## Si2GeN4 in P21/m
mBJ results
computed electronic band gap: 5.06 eV

## MgSiO3 in C2/m, +2% biaxial strain in the (001) plane, other dimensions held
rigid-ion Morse (force field) results
E_strain: 10.13 meV atom⁻¹
direction-averaged in-plane stress σ_ip (positive for tension): 7.952 GPa

## HfWO5 (hafnium tungsten oxide) in I4mm, tetragonal
DFT-PBE results
computed electronic band gap: 1.55 eV

## GaBNP in P3m1, trigonal
PBE0 results
computed direct band gap: 2.157 eV

## ordered Zr0.5Ti0.5N in P-6m2, hexagonal, ε_biax = +0.75% in the (0001) plane
DFT (LDA) results
remark: doubtful
⟨v_F⟩: 4.352 10⁵ m/s

## Mg3CuO4 (magnesium copper oxide) in Pm-3m, cubic, lattice parameters set to Mg3CdO4 values
hybrid DFT (HSE06) results
computed electronic band gap: 0.00 eV

## Nb2W2Se7Te in Cm, monoclinic, ε_biax = +3% in the (100) plane
DFT (LDA) results
E_strain: 22.87 meV atom⁻¹
direction-averaged in-plane stress σ_ip (positive for tension): 5.605 GPa

## ZrIn intermetallic in Pm-3m, cubic
DFT (r2SCAN) results
mean density of states in a window of roughly ±0.2 eV centred on E_F: 1.093 states/eV per atom
⟨v_F⟩: 3.534 10⁵ m/s

## Cd4Zn2S3Se3 in P3m1, trigonal
revTPSS results
directional harmonic mean hole mass ⟨1/m_h*⟩⁻¹: 0.328 mₑ

## CaZn3O4 (calcium zinc oxide) in Amm2, orthorhombic
rigid-ion Morse (force field) results
compression modulus: 110 GPa

## Ti3MoCN3 in Amm2, orthorhombic, ε_biax = -3% in the (001) plane
MACE-MPA-0 (machine-learned potential) results
atomic volume: 9.4 Å³ per atom

## YScInN3 in P3m1
PET-OMAD-S (machine-learned potential) results
formation energy: -1.24 eV/atom

## ordered Ba0.5Sr0.5F2 in R-3m, rhombohedral
HSE06@PBE results
computed direct band gap: 8.938 eV

## K5Co2FeO6 (potassium cobalt iron oxide) in I-42d, tetragonal
DFT (r2SCAN) results
magnetic moment per atom: 0.07 μB/atom

## ordered Hf0.5Ti0.5S3, atomically thin sheet, ε_biax = -1% in plane
DFT-PBE results
computed electronic band gap: 0.43 eV

## ordered GaP0.75As0.25 in Pm, monoclinic
WC results
atomic volume: 21.1 Å³ per atom

## L21 MnPd2Sb, under uniaxial strain of +1.6% in the [001] direction
r²SCAN+rVV10 results
mean density of states in a window of roughly ±0.2 eV centred on E_F: 0.331 states/eV per atom
⟨v_F⟩: 6.574 10⁵ m/s
spin polarization ratio near the Fermi energy: -5.70 %
maximum atom-resolved spin moment: 4.178 μ_B
measured: unstrained MnPd2Sb (Fm-3m): ordered moment = 4.4 μB (for Mn, magnetic and neutron diffraction study)

## Sc3InO4Se2 in Amm2, orthorhombic
DFT-PBEsol results
formation energy: -2.47 eV/atom

## ordered Sn0.25Si0.75O2 in C2, monoclinic
LAK results
remark: doubtful: it includes the strain energy of another functional's geometry
formation energy: -2.67 eV/atom

## ordered CdS0.75Te0.25 in Amm2, orthorhombic
DFT-PBE results
atomic volume: 28.5 Å³ per atom

## rock-salt cadmium monosulfide in Fm-3m, cubic
hybrid DFT (HSE06) results
computed electronic band gap: 1.25 eV
measured: CdS (P63mc): band gap = 2.4 eV (295 K)

## Cs2TeBrF6 in Fm-3m
DFT-PBEsol results
formation energy: -2.06 eV/atom

## IrAgCuIn intermetallic in Pmmm, orthorhombic, ε_biax = -1.5% in the (001) plane
DFT (r2SCAN) results
distance from Ir to its farthest first-shell neighbor: 2.870 Å
out-of-plane strain ε_⊥ for the (001) orientation: 1.670 %

## AuInSn3 in Cc, +1% biaxial strain in the (100) plane, other dimensions held
DFT-PBE results
remark: doubtful
E_strain: 1.631 meV atom⁻¹